aluminum niobate in Imm2, #44, +3% isotropic strain within the (001) plane
functional: LDA
remark: doubtful
me*: 2.46 m₀

GeSi₃C₃Sn in Cm, #8, biaxially strained by +2.25% in the (001) plane, cell otherwise fixed
functional: PET-OMAD-S (machine-learned potential)
elastic strain energy: 13.94 meV per atom
average in-plane normal stress (+ tensile, − compressive): 6.777 GPa

vacancy-ordered double perovskite rubidium hexachlorotellurate in Fm-3m, #225
functional: PET-OMat-S (machine-learned potential)
remark: without LO-TO splitting
maximum zone-center phonon frequency (no LO-TO splitting): 279 1/cm
observed: highest zone-centre phonon = 300 cm⁻¹ (powder, Raman)

Ti₅MoC₆ in C2/m, #12
functional: GFN1-xTB (tight binding)
lowest zone-center optical phonon frequency (negative if imaginary): 159.8 1/cm